Simulation summary

crystal & space group & system & experimental value & theory & result \\
\hline
tetragonal LiAgAl$_{2}$Se$_{4}$ & I$\bar{4}$ & using the LiAgGa$_{2}$Se$_{4}$ cell parameters & - & GGA-PBEsol & B$_{0}$ 47 GPa \\
BaNb3O8 & C2/m & - & - & r²SCAN & density 4.304 g/cc; average nearest-neighbor distance 1.935 Å; lattice parameter along the a axis 9.145 Å; lattice parameter b 6.035 Å; cell parameter along the c axis 7.610 Å; β (conventional cell) 91.51 deg \\
Pd3Cu7 & C2/m & -2.4% uniaxial strain along [001] & - & HSE & mean density of states in a window of roughly ±0.2 eV centred on E$_{F}$ 0.200 states/eV per atom; total energy per atom referenced to zero strain 4.491 meV per atom; uniaxial tensile stress (negative in compression) -4.584 GPa \\
Cu2CrGeSe4 & I-42m & - & - & DFT-LDA & mean density of states in a window of roughly ±0.2 eV centred on E$_{F}$ 0.387 states/eV per atom; spin polarisation in the vicinity of the Fermi level 97.07 %; maximum local spin moment 3.907 μB \\
monoclinic In$_{3}$Al$_{2}$N$_{3}$As$_{2}$ & Cm & - & - & AM05 & mean density of states in a window of roughly ±0.2 eV centred on E$_{F}$ 0.069 states/eV per atom \\
tetragonal V$_{3}$PdCu & I4mm & under biaxial strain of +1.5% in the (001) plane & - & r²SCAN & mean density of states in a window of roughly ±0.2 eV centred on E$_{F}$ 0.799 states/eV per atom; total energy per atom referenced to zero strain 4.231 meV per atom; avg. in-plane stress (+ = tension) 3.523 GPa \\
hexagonal Nb$_{2}$SiC & P6$_{3}$/mmc & - & - & OFR2 & volume per atom 13.8 A^3/atom \\
Tl2AlF6 & C2/m & - & - & mBEEF & optical reflectivity at a wavelength of 589 nm 5.429 %; real part of the complex refractive index at 589 nm 1.278; extinction coefficient k at 589 nm 0.465; real part of the complex refractive index at 193 nm 1.546; extinction coefficient k at 193 nm 0.347 \\
triclinic C$_{9}$H$_{5}$N & P$\bar{1}$ & under biaxial strain of -1.5% in the (010) plane & unstrained C9H5N (P-1): volume = 11.57 Å³/atom (173 K, diffraction) & r2SCAN+D3(BJ) & volume per atom 10.6 A^3/atom \\
tetragonal HfZrO$_{4}$ & P$\bar{4}$m2 & under biaxial strain of -1.2% in the (001) plane & - & GGA-PBEsol & frequency of the lowest Γ-point optical mode (negative values denote imaginary frequencies) 117.4 cm^-1; mean high-frequency relative permittivity 5.357; orientationally averaged refractive index in the long-wavelength limit 2.315; birefringence n$_{∥}$ − n$_{⊥}$ relative to the optic axis -0.086 \\
cubic IrSn$_{2}$ & Fm$\bar{3}$m & under biaxial strain of -1.5% in the (110) plane & - & PET-MAD-S 1.6 (machine-learned potential) & total energy per atom referenced to zero strain 4.587 meV per atom; avg. in-plane stress (+ = tension) -2.349 GPa \\
triclinic C$_{4}$H$_{8}$N$_{2}$O$_{2}$Se & P$\bar{1}$ & pressurized to 3 GPa & - & DFT-LDA & computed direct gap E$_{g}$,dir 2.235 eV \\